{"formula": "Sc3AlN4", "sg": "C2/m", "case": "+1.5% biaxial strain in the (001) plane, other dimensions held", "xc": "HSE06", "theoretical smallest direct gap [eV]": 2.331}
{"formula": "Sr3SSe2", "sg": "P-3m1", "xc": "r²SCAN+D3(BJ)", "theoretical smallest direct gap [eV]": 3.195}
{"formula": "CuAgIn2S4", "sg": "I-4", "xc": "revPBE0", "theoretical smallest direct gap [eV]": 2.051}
{"formula": "CuAu-ordered GaAlN2", "sg": "P-4m2", "case": "at 10 GPa", "xc": "PBE0", "theoretical smallest direct gap [eV]": 5.279}
{"formula": "Al2GaN3", "sg": "P4/nmm", "case": "+1.2% isotropic strain within the (110) plane", "xc": "HSE06", "theoretical smallest direct gap [eV]": 3.732, "experiment": "Al2GaN3 (alloy, P63mc): band gap = 4.87 eV (film, optical transmittance and reflectance)"}
{"formula": "PtBa2H4", "sg": "I4/mmm", "xc": "mBEEF", "theoretical smallest direct gap [eV]": 2.047}
{"formula": "Mg4NbBiN6", "sg": "Cm", "xc": "TASK", "theoretical smallest direct gap [eV]": 2.478}
{"formula": "Zn3Ca2SSe4", "sg": "R3m", "xc": "r²SCAN+D3(BJ)", "theoretical smallest direct gap [eV]": 1.950}
{"formula": "GaCu2ScO4", "sg": "P-3m1", "case": "+0.75% isotropic strain within the (0001) plane", "xc": "r2SCAN", "theoretical smallest direct gap [eV]": 1.945}
{"formula": "Sc3Cu3SeS5", "sg": "P31m", "case": "constrained to the Cu3Al3SeS5 lattice", "xc": "SOGGA", "theoretical smallest direct gap [eV]": 0.437}
{"formula": "CdSnBr6", "sg": "R-3", "xc": "r²SCAN+rVV10", "theoretical smallest direct gap [eV]": 1.402}
{"formula": "GeS2", "sg": "I4_1/amd", "xc": "HSE06", "theoretical smallest direct gap [eV]": 1.842}
{"formula": "YSF", "sg": "P-6m2", "case": "constrained to the YSeF lattice", "xc": "DD-RSH-CAM", "theoretical smallest direct gap [eV]": 3.295}
{"formula": "In4Al2AsP5", "sg": "P3m1", "xc": "TASK", "theoretical smallest direct gap [eV]": 1.835}
{"formula": "TiSrF6", "sg": "R-3m", "case": "-0.75% isotropic strain within the (0001) plane", "xc": "HSE06", "theoretical smallest direct gap [eV]": 6.687}
{"formula": "Zn3BeTe3S", "sg": "Cm", "xc": "SCAN", "theoretical smallest direct gap [eV]": 1.925}
{"formula": "RbCsSbF5", "sg": "Amm2", "case": "+1.6% (100) biaxial strain, out-of-plane dimension fixed", "xc": "PBEsol", "theoretical smallest direct gap [eV]": 4.751}
{"formula": "Ag3CuNa2Cl6", "sg": "C2", "case": "-3.6% isotropic strain within the (100) plane", "xc": "r2SCAN", "remark": "doubtful: the cell's symmetry or starting geometry may have kept it from a lower structure", "theoretical smallest direct gap [eV]": 1.297}
{"formula": "In2S3", "sg": "R-3c", "case": "at 4 GPa", "xc": "HSE06", "theoretical smallest direct gap [eV]": 2.073, "experiment": "In2S3 (β, I41/amd) at ambient pressure: smallest direct gap = 2.03 eV (300 K, optical)"}
{"formula": "Na2GeBr2Cl2", "sg": "Cmmm", "case": "uniaxial [010] strain of +2%", "xc": "HSE06", "theoretical smallest direct gap [eV]": 3.874}
{"formula": "InCaGeH", "sg": "P3m1", "xc": "optB88-vdW", "theoretical smallest direct gap [eV]": 0.998}
{"formula": "MgSe", "sg": "P4_2/mnm", "xc": "r²SCAN+rVV10", "theoretical smallest direct gap [eV]": 3.250, "experiment": "MgSe (zinc blende, F-43m): band gap = 4.05 eV (300 K)"}
{"formula": "MgTe", "sg": "F-43m", "case": "+2% uniaxial strain along [110]", "xc": "DSH", "theoretical smallest direct gap [eV]": 3.635, "experiment": "unstrained MgTe (F-43m): band gap = 3.5 eV (quoted in the Experimental column of Table 1)"}
{"formula": "InTlAg2I4", "sg": "P2/m", "case": "constrained to the Na2TlInI4 lattice", "xc": "HSE06", "theoretical smallest direct gap [eV]": 2.579}
{"formula": "Mg3PBr3", "sg": "Pm-3m", "xc": "DSH", "theoretical smallest direct gap [eV]": 3.026}
{"formula": "antiperovskite Mg3NAs", "sg": "Pm-3m", "xc": "DSH", "theoretical smallest direct gap [eV]": 2.430}
{"formula": "Cs3F2Br", "sg": "P-3m1", "case": "constrained to the Cs3F2Cl lattice", "xc": "LDA", "theoretical smallest direct gap [eV]": 3.948}
{"formula": "Cs2RbAlF6", "sg": "R-3", "case": "on the lattice of Cs2RbRhF6", "xc": "HSE06", "theoretical smallest direct gap [eV]": 8.531}
{"formula": "Li3PTeSe3", "sg": "Cm", "case": "+1.5% isotropic strain within the (100) plane", "xc": "HSE06", "theoretical smallest direct gap [eV]": 2.571}
{"formula": "V2Zn3O8", "sg": "P-1", "xc": "MS0", "theoretical smallest direct gap [eV]": 2.950, "experiment": "V2Zn3O8 (Cmce): band gap = 2.96 eV (powder, UV-vis absorption edge with integrating sphere)"}
{"formula": "AlIn2YN4", "sg": "Cmmm", "xc": "HSE12s", "theoretical smallest direct gap [eV]": 1.653}
{"formula": "Bi2GaInS2", "sg": "Cm", "case": "under +2.25% shear between [001] and [010]", "xc": "HSE06+D3(BJ)", "theoretical smallest direct gap [eV]": 0.751, "energy relative to the unstrained cell [meV/atom]": 0.909, "shear stress [GPa]": 0.485}